A15 Mo3Ga | DFT-r2SCAN | V/N 15.1 Å³ per atom; vs measured: volume = 15.06 Å³/atom (65 K, diffraction)
LiBa8Zn7As8F8 in #119 | r2SCANh | V/N 21.4 Å³ per atom
Sc12Ni6Sn in #204 | DFT-r2SCAN | E_f -0.42 eV per atom
La2Ga2Ge in #63 | DFT-r2SCAN (remark: the magnetic order is undecided) | largest atom-resolved magnetic moment 0.17 μ_B | Js 0.00 T | magnitude of the spin polarisation P at the Fermi energy 0.00 % | energy change from FM to the most stable non-FM ordering -2 meV per magnetic atom